Calculated properties

Within GGA-PBEsol, cristobalite-type BPO4 [I-4] (+0.8% biaxial strain in the (001) plane) is found to have an ε(0) of 4.9.

NaLiClBr [#160] (uniaxially strained by -2.25% along [0001], zero transverse strain) was studied in GGA-PBE, where its ε(0) equals 11.1.

Zr3N4 [#220] was studied in GGA-PBEsol, where its ε(0) equals 18.7. Measurements on Zr3N4 (amorphous) find a static permittivity of 36 (film, grown by atomic layer deposition).

Al2CS [#160] was studied in GGA-PBEsol, where its ε(0) equals 11.4.

Within PBE+D3(BJ), 1T-HfS2 ([1-100] axis strained uniaxially by -2%) is found to have an ε(0) of 31.1. When unstrained HfS2 (CdI2 type, P-3m1) is measured, the static permittivity is 23.1 (in the basal plane, 298 K, from oscillator fit to reflectance, infrared reflectance).

Within r²SCAN, vacancy-ordered double perovskite Cs2TeCl6 [Fm-3m] is found to have an ε(0) of 6.7.

Ba2SrTi3O9 [#156] was studied in GGA-PBE, where its ε(0) equals 46.7.

elpasolite Cs2LiYCl6 [#225] ([110] axis strained uniaxially by -1%) was studied in r²SCAN, where its ε(0) equals 9.4.

ZnSe was studied in DFT-LDA (remark: doubtful), where its ε(0) equals 10.2. As measured, ZnSe (F-43m) has a static permittivity of 9.1 (clamped).

chalcopyrite CuAlSe2 (+1.5% isotropic strain within the (001) plane) was studied in GGA-PBEsol (remark: doubtful), where its ε(0) equals 10.3. In experiments on unstrained CuAlSe2 (I-42d), the static permittivity is 8.28 (in the basal plane, polarised infrared reflectivity).

Within GGA-PBEsol, calcite-type ZnCO3 (+1.5% isotropic strain within the (0001) plane) is found to have an ε(0) of 10.6. In experiments on unstrained ZnCO3 (R-3c), the static permittivity is 9.58 (powder, coaxial line at 900 MHz).

zinc-blende AlAs [F-43m] (+3% uniaxial strain along [001]) was studied in PBE+D3(BJ), where its ε(0) equals 11.4. Experimentally, unstrained AlAs (zincblende, F-43m) has a static permittivity of 10.1 (298 K).

MgO was studied in GGA-PBEsol, where its ε(0) equals 10.0. Experiment gives it a static permittivity of 9.65 (298 K, dielectric measurement).

CsNaSe [#129] was studied in GGA-PBE, where its ε(0) equals 9.6.

Within GGA-PBE, cubic BaZrO3 (-1.5% isotropic strain within the (001) plane) is found to have an ε(0) of 69.9. Experiment gives unstrained BaZrO3 (cubic perovskite, Pm-3m) a static permittivity of 43.

Within GGA-PBE, MgCd2Zn2S5 [#160] (under 2 GPa) is found to have an ε(0) of 8.8.